Computed values

Compound  Space group  Case  Functional  Theoretical VBM–CBM gap [eV]  experiment
Sc2InAlO6  R3  R3 order with 46% unlike pairs  rSCAN  4.75  -
wurtzite AlP  P63mc  -  GW (G₀W₀@PBE)  2.76  AlP (zincblende, F-43m): band gap = 2.45 eV (298 K, indirect)
InBN2  Amm2  -  r²SCAN+rVV10  0.00  -
cubic Li<sub>8</sub>Se<sub>3</sub>O  Pm-3m  -  HSE06@PBE  3.32  -
rhombohedral Al<sub>2</sub>GaInO<sub>6</sub>  R3  (0001)-plane biaxial strain: +1.2%  PBE0@PBE  5.18  -
tetragonal BaCsClBr<sub>2</sub>  P4/mmm  -  HSE06  5.27  -
orthorhombic NbLa<sub>3</sub>O<sub>7</sub>  Cmcm  -3.6% biaxial (001) strain at constant perpendicular cell length  PBEsol  2.65  unstrained NbLa3O7 (phase not stated): band gap = 3.9 eV (powder)
orthorhombic SiGe  Pmma  uniaxially strained by -2.4% along [001]  HSE06  0.79  Si0.5Ge0.5 (alloy, amorphous): optical gap = 1.43 eV (film, hydrogenated a-Si,Ge:H, about 50 at.% Ge, magnetron sputtered, Tauc plot)
natisite-type TiLi<sub>2</sub>SiO<sub>5</sub>  -  -  PBE  3.44  -
ZrTiO4  I-4m2  -1.5% uniaxial strain along [001]  GW (G₀W₀@PBEsol)  3.75  unstrained ZrTiO4 (alloy, Pbcn): band gap = 3.65 eV (diffuse reflectance at room temperature)
tetragonal PdCs<sub>2</sub>Cl<sub>4</sub>  P4/mmm  -  HSE06@PBE  3.31  -
GaInS<sub>2</sub>  -  2D sheet, ε<sub>biax</sub> = -1.5% in plane  HSE06@PBE  3.26  -
rhombohedral In<sub>3</sub>Y<sub>2</sub>N<sub>5</sub>  R-3m  -  PBEsol  1.17  -
ZnSnS2  P4mm  at 1 GPa  HSE06  0.00  -
trigonal Cd<sub>3</sub>HgS<sub>3</sub>Se  P3m1  lattice fixed to that of HgZn<sub>3</sub>S<sub>3</sub>Se  PBEsol+SOC  0.57  -
rhombohedral SrBaO<sub>2</sub>  R-3m  lattice fixed to that of BaHgO<sub>2</sub>  PBEsol  0.00  -
Al2CS  R3m  +1% uniaxial strain along [11-20]  LDA  0.71  -
cubic SnTiMg<sub>4</sub>O<sub>8</sub>  F-43m  +1.5% [110]/[001] shear strain  GLLB-SC  5.70  -
ZrTiSi2  Pmmm  at 9 GPa  LAK  0.00  -
CdZnS2  P3m1  +1% biaxial strain in the (0001) plane  HSE06@PBE  2.44  -
trigonal GaIn<sub>5</sub>P<sub>6</sub>  P3m1  uniaxially strained by +0.75% along [0001]  HSE06@PBE  1.21  -
InGa4YN6  Cm  -  r2SCAN  1.73  -
monoclinic HgAgAsS<sub>3</sub>  Cc  -  PW91  1.20  optical gap = 1.9 eV (at an unstated temperature)
trigonal GaInCu<sub>2</sub>O<sub>4</sub>  P-3m1  +2% strain along the [0001] axis, no transverse cell relaxation  LDA  0.33  -
Sn3GeO4  Cm  -  B3LYP  2.70  -
tetragonal NbZrSrKO<sub>6</sub>  P4<sub>2</sub>/mmc  -  HSE06@PBE  4.20  -
AlN  Fm-3m  -  GW (G₀W₀@PBE)  6.03  AlN (wurtzite, P63mc): band gap = 6.2 eV (298 K)
HfTiSi2O8  I-4m2  -  LDA  2.42  -
monoclinic LaBrCl<sub>2</sub>  Pm  uniaxially strained by +3% along [100]  PBE  3.93  -
tetragonal GaCuSeTe  I4mm  -  HSE06  0.00  GaCuSeTe (I-42d): band gap = 1.4 eV (film, optical transmittance and reflectance)
rhombohedral Sn<sub>2</sub>AgAs<sub>2</sub>  R-3m  -  LDA  0.00  -
tetragonal SbAlO<sub>3</sub>  P4mm  -  rev-vdW-DF2  1.12  -